Simulation summary

PBEsol gives cubic perovskite PbTiO3 (started as Pmmm) a ΔHf of -2.4 eV/atom. Measurements on PbTiO3 (macedonite, P4mm) find a formation enthalpy of -1198.7 kJ/mol (298.15 K). PBE gives tetragonal Bi (P4/nmm) (at 1.5 GPa) (remark: without LO-TO splitting) a maximum zone-center phonon frequency (no LO-TO splitting) of 62 cm^-1. Experiment gives Bi (rhombohedral, R-3m) at ambient pressure a highest zone-centre phonon of 90 cm⁻¹ (single crystal, 300 K, Raman scattering). PBEsol gives monoclinic ordered Sc0.4Ga0.4Al0.2N (C2/m) an atomic volume of 10 Å³/atom. PBEsol0 gives In6SbAs2P3 (P31m) (+1% biaxial strain in the (0001) plane) a computed Eg (direct) of 0.421 eV. PBE gives fluorite CdF2 (Fm-3m) (+0.8% biaxial strain in the (111) plane) a lowest ω_opt(Γ) (< 0 if imaginary) of 191.4 cm^-1, a mean high-frequency relative permittivity of 2.819, a static refractive index n(0) averaged over directions of 1.679 and a birefringence (ne − no) of 0.000. Measurements on unstrained CdF2 (Fm-3m) find a refractive index of 1.56 (at 589 nm, 298 K). Measurements on unstrained CdF2 (fluorite, Fm-3m) find an electronic permittivity of 2.4. PBEsol predicts that CuAu-I ordered InGaAs2 (P-4m2) (+3% uniaxial strain along [110], other dimensions held) has an E_strain of 6.148 meV per atom and a longitudinal stress in uniaxial tension (+) or compression (−) of 2.585 GPa. r2SCAN predicts that ScCuSTe (Pmm2) has a ΔHf of -1.1 eV/atom. PBEsol gives rhombohedral ordered InGa0.5Al0.5Se3 (R3) (+0.75% uniaxial strain along [0001]) an atomic volume of 23 Å³/atom. PBEsol predicts that monoclinic CaMgZn4As4 (P2/m) (-3.6% biaxial strain in the (001) plane) has a computed band gap Eg of 0.0 eV. SevenNet-0 (machine-learned potential) predicts that tetragonal GeBi2Te4 (I-4m2) (remark: without LO-TO splitting) has a maximum zone-center phonon frequency (no LO-TO splitting) of 102 cm^-1. In experiments on GeBi2Te4 (R-3m), the highest zone-centre phonon is 159.8 cm⁻¹ (single crystal, 4 K, Raman scattering). AM05 gives cubic KCaZrNbO6 (F-43m) a computed band gap Eg of 2.2 eV. PBE+D3(BJ) gives trigonal ordered Cd0.5Hg0.5S0.5Te0.5 (P3m1) (-0.5% uniaxial strain along [0001]) a computed band gap Eg of 0.0 eV. r2SCAN gives orthorhombic ordered Ge0.25Si0.75O2 (Fmm2) a computed band gap Eg of 5.5 eV. HSE06@PBE predicts that hexagonal Ba2H3NO6 (P-62m) (+3.6% biaxial strain in the (0001) plane) has a computed Eg (direct) of 4.802 eV. PBEsol predicts that tetragonal GaVO4 (P-421m) has a ΔHf of -2.1 eV/atom. WC gives defect chalcopyrite HgAl2Se4 (-1.5% biaxial strain in the (110) plane) a computed Eg (direct) of 1.351 eV.